DFT results

formula	symmetry	case	method	remark	result	measured
AlGaZnSeTe₃	P1, triclinic	-	SevenNet-l3i5 (machine-learned potential)	-	lowest optical phonon at the zone centre (negative if imaginary) 63.98 cm⁻¹	-
InCd₂KTe₂Se₂	Fmm2, orthorhombic	-	HSE06	-	formation energy -0.7 eV per atom	-
Sc₂AlN₃ (scandium aluminum nitride)	I4/mmm, tetragonal	ε_[001] = +0.75%, uniaxial	PBEsol	-	volume 10 Å³ per atom	-
trigonal BaSi2	P-3m1	at 6 GPa	PBEsol	-	volume 22 Å³ per atom	BaSi2 (P-3m1) at ambient pressure: volume 25.20 Å³/atom (diffraction)
CsPtH₂ (cesium platinum hydride)	Cmcm, orthorhombic	-	r²SCAN+D3(BJ)	-	volume 22 Å³ per atom	-
Pb7Se5Te2	R-3m	-	r²SCAN+rVV10	-	theoretical smallest direct gap 0.590 eV	-
ZrCoGe₂ (zirconium cobalt germanide)	P4/nmm, tetragonal	-	r²SCAN+rVV10	-	formation energy -0.5 eV per atom	-
ZrTi5N6	P4/mmm	-	r²SCAN	-	phonon-limited resistivity at 300 K 27 μΩ cm	-
GaScSe₂O₆F₂	Pm, monoclinic	-	PBEsol	-	electron effective mass 0.75 electron masses	-
CaKCsBrI₃	Imm2, orthorhombic	with the lattice vectors of CsRbCaBrI₃	HSE06	-	theoretical smallest direct gap 4.782 eV	-
GeO	Fm3̄m, cubic	-	PET-MAD-S 1.6 (machine-learned potential)	-	volume 13 Å³ per atom	-
YGa₄AlAs₆ (yttrium gallium aluminum arsenide)	P3m1, trigonal	-	r²SCAN+D3(BJ)	doubtful	mean electronic relative permittivity 10.34; long-wavelength refractive index (mean over directions) 3.215	-